Calculated properties

Task: estimate the LDA result for 33R-silicon carbide.
Answer: mean atomic volume 10.2 A^3/atom
Experimentally, SiC (P3m1) has a volume of 10.34 Å³/atom (diffraction).

Q: What does PBEsol give for cubic spinel ZIS?
A: The mean atomic volume is 21.1 A^3/atom.
In experiments on it, the volume is 21.21 Å³/atom (diffraction).

Task: estimate the SevenNet-l3i5+D3(BJ) (machine-learned potential) result for LiCd5O3F5 (#160) (-1% biaxial strain in the (0001) plane).
Answer: mean atomic volume 15.2 A^3/atom

Task: estimate the PBEsol result for AgCuCoSn (R3m).
Answer: mean atomic volume 14.9 A^3/atom